* CdHfO3 (cadmium hafnate) (R32), ordered R3 structure with 12% unlike-atom pairs: r2SCAN mean atomic volume 14 Å^3/atom
* TiNb5Ir2 (P-4m2): r2SCAN mean atomic volume 17 Å^3/atom
* Al3GaGe4Se4 (C2/m): rVV10 mean atomic volume 25 Å^3/atom
* CaNiBr6 (R-3): PBEsol+U mean atomic volume 26 Å^3/atom
* bcc Sn (Im-3m), at 3 GPa: MACE-MPA-0 (machine-learned potential) mean atomic volume 26 Å^3/atom [observed: Sn (I41/amd) at ambient pressure: volume 27.06 Å³/atom (298 K, diffraction)]
* Nb4Ru4CN3 (P-1): r2SCAN mean atomic volume 12 Å^3/atom
* UAsTe (P4/nmm), +3% isotropic strain within the (001) plane: MS0 mean atomic volume 26 Å^3/atom [observed: unstrained UAsTe (P4/nmm): volume 25.36 Å³/atom (diffraction)]
* Mo2VSe2Te4 (P3m1): r2SCAN+rVV10 mean atomic volume 25 Å^3/atom
* CuYS2 (P-4m2): LDA mean atomic volume 22 Å^3/atom [observed: CuYS2 (Pnma): volume 21.06 Å³/atom (diffraction)]
* C13H12Cl2N2OZn (P-1), under an applied pressure of 2 GPa: HSE06+D3 mean atomic volume 10 Å^3/atom [observed: C13H12Cl2N2OZn (P-1) at ambient pressure: volume 11.85 Å³/atom (293 K, diffraction)]
* HfMnGaC (P-6m2), ferromagnetically ordered: LDA (remark: doubtful) mean atomic volume 13 Å^3/atom
* C5H5N3O (P-1), under an applied pressure of 6 GPa: r2SCAN+D3(BJ) mean atomic volume 8 Å^3/atom [observed: C5H5N3O (P-1) at ambient pressure: volume 9.55 Å³/atom (10 K, diffraction)]
* Ti4AlSn (P-6m2): r2SCAN mean atomic volume 17 Å^3/atom
* LiHg2AlSe4 (I-4): r2SCAN mean atomic volume 26 Å^3/atom
* LaNiSn2 (Cmcm), +0.8% isotropic strain within the (001) plane: PET-OMat-S (machine-learned potential) mean atomic volume 24 Å^3/atom
* Pb2FeTaO6 (P4/mmm): PBEsol (remark: not the ground state) mean atomic volume 13 Å^3/atom